DFT results

tetragonal Ag$_{2}$InBS$_{4}$ (#82) was studied in HSE06, where its lattice parameter a equals 5.672 Å, its unit-cell edge length c equals 10.10 Å, its crystal density equals 4.801 g/cm^3, its mean nearest-neighbour (NN) spacing equals 2.165 Å and its min. internuclear distance equals 1.936 Å.
As measured, SiAs2 (Pbam) has a = 10.37, b = 14.53, c = 3.64 Å (on the paper's own axes). orthorhombic SiAs$_{2}$ was studied in r2SCAN+D3(BJ), where its lattice parameter a equals 10.13 Å, its b equals 14.95 Å and its unit-cell edge length c equals 3.651 Å.
Rh substituting for Nb (site 2 of 3) in 4H-NbSe2 (P-6m2) (1 in 12) was studied in r2SCAN+D3(BJ), where its lattice parameter a equals 3.449 Å, its unit-cell edge length c equals 25.01 Å, its mean distance between the dopant and its 6 nearest neighbours equals 2.554 Å and its lattice volume change on a per-atom basis equals -1.674 %.
Ga substituting for Zn in Zn2Sn2PSb3 (C2) (1 in 8) was studied in r2SCAN, where its lattice parameter a equals 13.75 Å, its b equals 6.190 Å, its unit-cell edge length c equals 6.175 Å, its mean distance between the dopant and its 4 nearest neighbours equals 2.610 Å and its lattice volume change on a per-atom basis equals 1.098 %.
A Re atom occupying a Si lattice site (site 1 of 2) in monoclinic SiO$_{2}$ (#15) (1-in-18 replacement) was studied in HSE06, where its lattice parameter a equals 14.07 Å, its b equals 5.040 Å, its unit-cell edge length c equals 8.770 Å, its mean distance between the dopant and its 4 nearest neighbours equals 1.872 Å and its lattice volume change on a per-atom basis equals 1.706 %.
Within r2SCAN, Na incorporated on the K sublattice in AlKFr₂Cl₆ (#225) (1 of 4 replaced) is found to have a lattice parameter a of 10.62 Å, a mean distance between the dopant and its 6 nearest neighbours of 2.914 Å and a lattice volume change on a per-atom basis of -2.205 %.
Within r2SCAN, La substituting for Ba (10-fold site) in Ba2V3O9 (P21) (1 in 4) is found to have a lattice parameter a of 8.355 Å, a b of 5.788 Å, a unit-cell edge length c of 9.203 Å, a mean distance between the dopant and its 10 nearest neighbours of 2.713 Å and a lattice volume change on a per-atom basis of -2.823 %.
CaCo2P2 (P4/nmm) was studied in PBEsol, where its lattice parameter a equals 3.843 Å, its unit-cell edge length c equals 9.123 Å, its crystal density equals 5.419 g/cm^3, its mean nearest-neighbour (NN) spacing equals 2.377 Å and its min. internuclear distance equals 2.206 Å.
Within r2SCAN, hexagonal Zr$_{5}$GeSb$_{3}$ (#193) is found to have a lattice parameter a of 8.669 Å and a unit-cell edge length c of 5.863 Å.
tetragonal TaPd$_{14}$Cu (#123) was studied in r2SCAN, where its lattice parameter a equals 5.546 Å and its unit-cell edge length c equals 7.721 Å.
P substituting for O (5-fold site) in BaPbO3 (Imma) (1 in 18) was studied in r2SCAN, where its lattice parameter a equals 6.091 Å, its b equals 8.783 Å, its unit-cell edge length c equals 6.200 Å, its mean distance between the dopant and its 2 nearest neighbours equals 2.503 Å and its lattice volume change on a per-atom basis equals 5.038 %.
A Cr atom occupying a W lattice site in C14 Be$_{2}$W (#194) (1-in-12 replacement) was studied in r2SCAN, where its lattice parameter a equals 4.422 Å, its unit-cell edge length c equals 7.270 Å, its mean distance between the dopant and its 16 nearest neighbours equals 2.608 Å and its lattice volume change on a per-atom basis equals -1.296 %.